formula & symmetry & system & theory & remark & result & experiment \\
\hline
B1 cesium iodide (110) surface & - & 13.9 Å thick & DFT (PBEsol) & - & theoretical band-gap energy 3.50 eV & CsI (Pm-3m): band gap 6.0 eV (approximate, undoped) \\
niobium (110) surface & - & 18.5 Å thick & DFT (PBEsol) & - & specific surface energy 2.30 J/m^2 & Nb (Im-3m): mean surface energy 2.1 J/m² (high temperature, near melting point) \\
Al$_{2}$PAs (11$\bar{2}$0) surface & P3m1, trigonal & 7.9 Å thick & DFT (PBEsol) & - & theoretical E$_{g}$^dir 1.702 eV & - \\
CsBiF6 & R-3 & (11-20) surface, 12.4 Å film & PBE+D3(BJ) & doubtful: it includes the strain energy of another functional's geometry & specific surface energy 0.17 J/m^2 & - \\
silver sulfide & Cmcm, orthorhombic & As substituting for S (As$_{\mathrm{S}}$), -1% equibiaxial strain parallel to (001), As doping level 12.5% & DFT (PBEsol) & - & avg. dopant–NN distance (5 neighbors) 2.624 Å; volume change per atom 0.567 % & - \\
titanium nitride & - & S substituting for N (S$_{\mathrm{N}}$), substituted fraction x = 1/16 & PET-MAD-S 1.6 (machine-learned potential) & - & substitutional energy 2.81 eV & - \\
InGaP2 & P3m1 & (11-20) surface, 10.0 Å film & DFT (PBEsol) & - & specific surface energy 0.61 J/m^2 & - \\
KPt2Se3 & R-3m & neutral K vacancy, 24-atom cell & DFT (PBE) & - & theoretical largest eigenvalue gap in the neighborhood of the Fermi level 0.832 eV; theoretical E$_{LUMO}$ − E$_{HOMO}$ 0.000 eV & - \\
InGaSTe & Pmn21 & - & DFT (PBE) & doubtful: it includes the strain energy of another functional's geometry & ΔH$_{f}$ -0.36 eV per atom & - \\
titanium dioxide (010) surface & Pnma, orthorhombic & 5.7 Å thick & DFT (PBE) & - & specific surface energy 0.21 J/m^2 & TiO2 (rutile, P42/mnm): mean surface energy 2.2 J/m² (anhydrous surface) \\
rock-salt aluminum nitride (110) surface & - & 12.9 Å thick & PBE0@PBE & - & theoretical band-gap energy 3.05 eV & bulk AlN (P63mc): band gap 6.28 eV \\
Sn$_{8}$AuPt & C222, orthorhombic & - & DFT (PBE) & - & bulk elastic modulus 52 GPa & - \\
Cd4SSeTe2 & R3m & neutral Se vacancy, 32-atom cell, from the pure elements & DFT (r2SCAN) & - & defect formation enthalpy ΔH$_{f}$ 3.11 eV & - \\
TaWN2 & P3m1 & (11-20) surface, 9.1 Å film & DFT (PBE) & doubtful: the cells may differ in a second way, such as a distortion that only some of them made, so their differences needn't come from the stated change & N(E) within ~0.2 eV of E$_{F}$ 0.415 states/eV per atom & - \\
antimony selenide & Pnma, orthorhombic & sheet, 2 ML & PBE+D2 & - & VBM depth below vacuum 4.96 eV & Sb2Se3 (orthorhombic, Pbnm setting, Pnma): ionisation energy 5.13 eV ((100) face, XPS valence band edge and secondary electron cut-off) \\
Si5Ge4Sn & R3m & - & GFN1-xTB (tight binding) & - & bulk elastic modulus 74 GPa & - \\
β-gallium(III) selenide & - & - & PET-OMat-S (machine-learned potential) & - & ΔH$_{f}$ -0.58 eV per atom & Ga2Se3 (phase not stated): formation enthalpy -405.85 kJ/mol (298 K) \\
CaLiN & Pnma, orthorhombic & neutral antisite Ca on the Li sublattice (Ca$_{\mathrm{Li}}$), 24-atom supercell & rSCAN & - & total magnetic moment per cell 0.926 μB; maximum atom-resolved spin moment 0.106 μB & - \\
B1 silicon carbide (001) surface & - & 16.2 Å thick & DFT (r2SCAN) & doubtful: it includes the strain energy of another functional's geometry & specific surface energy 1.45 J/m^2 & SiC (hexagonal, P63mc): mean surface energy 3 J/m² \\
Au$_{2}$LiMg$_{3}$ & P$\bar{3}$m1, trigonal & - & DFT (r2SCAN) & doubtful: it includes the strain energy of another functional's geometry & formation energy referenced to the Pm$\bar{3}$m phases of MgAu and MgLi -124.2 meV/atom & - \\
Ge$_{11}$Si & P1, triclinic & neutral Ge vacancy (V$_{\mathrm{Ge}}$) (site 2 of 11), 24-atom supercell & DFT (PBE) & - & average outward breathing displacement of the defect's nearest neighbours -0.149 Å; largest displacement of a host atom 0.360 Å & - \\
alpha-tungsten trioxide & P4/nmm, tetragonal & neutral O vacancy (V$_{\mathrm{O}}$) (next to 2 W), biaxially strained by -0.8% in the (001) plane, cell of 32 atoms & DFT-LDA & - & theoretical largest eigenvalue gap in the neighborhood of the Fermi level 0.912 eV; theoretical E$_{LUMO}$ − E$_{HOMO}$ 0.000 eV & undoped WO3 (monoclinic I (γ-WO3), P21/c): band gap 2.79 eV (powder, sheet-like crystals, mainly {002} facets) \\
Ti$_{3}$Zr$_{2}$HfN$_{6}$ (100) surface & C2/m, monoclinic & 4.7 Å thick & optB88-vdW & doubtful: it includes the strain energy of another functional's geometry & specific surface energy 3.00 J/m^2 & - \\
In$_{2}$NAs (11$\bar{2}$0) surface & R3m, rhombohedral & 7.7 Å thick & DFT (PBEsol) & - & electron affinity (EA) 4.50 eV & - \\
InAlGaN3 & Cm & - & r2SCAN+D3(BJ) & doubtful: it includes the strain energy of another functional's geometry & ΔH$_{f}$ -0.77 eV per atom & - \\
α-quartz BeF2 & P3121 & (0001) surface, 7.0 Å film & DFT (r2SCAN) & doubtful & mean nearest-neighbour (NN) spacing 1.488 Å; distance between the top and bottom atomic planes of the slab 6.109 Å; minimum nearest-neighbour distance 1.401 Å & - \\
In$_{6}$PAs$_{4}$Sb & Pm, monoclinic & neutral antisite In on the As sublattice (In$_{\mathrm{As}}$) (site 1 of 4), 24-atom supercell & DFT (r2SCAN) & - & average outward breathing displacement of the defect's nearest neighbours 0.123 Å; largest displacement of a host atom 0.169 Å & - \\
Pb3Cd2SeTe4 & R-3m & (11-20) surface, 8.8 Å film & DFT (PBE) & doubtful: it includes the strain energy of another functional's geometry & specific surface energy 0.21 J/m^2 & - \\
orthorhombic SnAg$_{3}$ (100) surface & - & 9.8 Å thick & r2SCAN+D3(BJ)+SOC & - & work function φ 4.44 eV & - \\
Pb3Sn3S3TeSe2 & Cm & - & SevenNet-0 (machine-learned potential) & - & largest normal-mode wavenumber at the simulation cell's Brillouin-zone center 173.8 cm^-1; formation energy referenced to the R3m phases of PbSnSSe and PbSnSTe 2.384 meV/atom & - \\
IGZO (11$\bar{2}$0) surface & R3m, rhombohedral & 4.9 Å thick & vdW-DF-cx & - & specific surface energy 1.44 J/m^2 & - \\
silver (001) surface & - & 4.0 Å thick & PET-OMAD-S (machine-learned potential) & - & specific surface energy 1.17 J/m^2 & Ag (Fm-3m): mean surface energy 1.14 J/m² \\